First-principles data

When orthorhombic indium gallium aluminum phosphide InGaAl₂P₄ (Amm2, #38) (+1% (001) biaxial strain, out-of-plane dimension fixed) is calculated with HSE06, the theoretical direct band gap is 2.169 eV.

When BSi2As (I-42d) (+1.5% biaxial strain in the (001) plane) is calculated with HSE06, the theoretical direct band gap is 0.630 eV, the strain energy per atom is 5.249 meV per atom and the mean in-plane stress σ∥ (positive = tensile) is 3.432 GPa.

When tetragonal scandium aluminum nitride Sc₃AlN₄ (I4/mmm, #139) (at 2.5 GPa) is calculated with HSE06, the theoretical direct band gap is 1.383 eV.

When orthorhombic MgZn₄SeTe₄ (Imm2, #44) (under uniaxial strain of +2.4% in the [001] direction) is calculated with TPSS, the theoretical direct band gap is 1.400 eV.

When Ge2N2O (Cmc21) is calculated with HLE17, the theoretical direct band gap is 3.325 eV.

When ZnP2Te (R3m) is calculated with rev-vdW-DF2 (remark: doubtful: the gap is so narrow that the bands may be crossed or inverted), the theoretical direct band gap is 0.360 eV.

We ran HISS on tetragonal radium magnesium fluoride Ra₂MgF₆ (I4/mmm, #139) (keeping the Ba₂MgF₆ lattice) and found that its theoretical direct band gap is 9.965 eV.

When orthorhombic lutetium indium gallium nitride LuIn₂Ga₂N₅ (Imm2, #44) is calculated with B1WC, the theoretical direct band gap is 1.734 eV.

When trigonal hafnium titanium sulfide HfTiS₄ (P-3m1, #164) is calculated with r²SCAN0, the theoretical direct band gap is 2.171 eV.

We ran LDA on orthorhombic Ga₂Al₃P₃As₂ (Imm2, #44) (at 1 GPa) and found that its theoretical direct band gap is 1.439 eV.

We ran mBEEF on rhombohedral magnesium cadmium sulfide MgCd₄S₅ (R3m, #160) and found that its theoretical direct band gap is 2.096 eV.

When monoclinic Na₄AuHCl₂ (P2/m, #10) is calculated with mTASK, the theoretical direct band gap is 4.353 eV.

When orthorhombic Al₂B₃N₅ (Imm2, #44) (+2% equibiaxial strain in (001)) is calculated with GLLB-SC, the theoretical direct band gap is 5.429 eV.

We ran PBE0 on cubic cesium potassium arsenide CsK₂As (Fm-3m, #225) and found that its theoretical direct band gap is 2.074 eV.

We ran DSH on Rb3TeF (Pm-3m) and found that its theoretical direct band gap is 3.985 eV.

When Cd3Hg2Se5 (I-4m2) (+2% uniaxial strain along [100]) is calculated with HSE12, the theoretical direct band gap is 0.955 eV, the strain energy per atom is 1.698 meV per atom and the uniaxial stress (tension positive) is 0.943 GPa.

When Sr3Al2As3P (C2) (-1.2% uniaxial strain along [100]) is calculated with HSE06, the theoretical direct band gap is 1.901 eV, the strain energy per atom is 0.946 meV per atom and the uniaxial stress (tension positive) is -0.954 GPa.

We ran HISS on trigonal cesium lithium iridium chloride Cs₂LiIrCl₆ (P-3m1, #164) and found that its theoretical direct band gap is 4.488 eV.

We ran revPBE0 on rhombohedral cadmium cyanamide (CdCN₂) (R-3m, #166) (+3% equibiaxial strain in (11-20)) and found that its theoretical direct band gap is 4.343 eV.

In experiments on Se (P3221), the smallest direct gap is 1.95 eV (at an unstated temperature). We ran HSE06+D3 on Se (Cmcm) and found that its theoretical direct band gap is 1.634 eV.

When tetragonal cesium zinc fluoride Cs₂ZnF₄ (I4/mmm, #139) is calculated with HSE06, the theoretical direct band gap is 7.819 eV.

When triclinic TiTeSe₂S₂ (P-1, #2) is calculated with HSE06+D3(BJ), the theoretical direct band gap is 0.459 eV.

We ran optB88-vdW on orthorhombic GaAlBAs₃ (C222₁, #20) and found that its theoretical direct band gap is 1.216 eV.

Experiment gives CuGaSe2 (I-42d) a band gap of 1.68 eV (chalcopyrite, 300 K). We ran HISS on chalcopyrite CuGaSe2 (I-42d) and found that its theoretical direct band gap is 1.824 eV.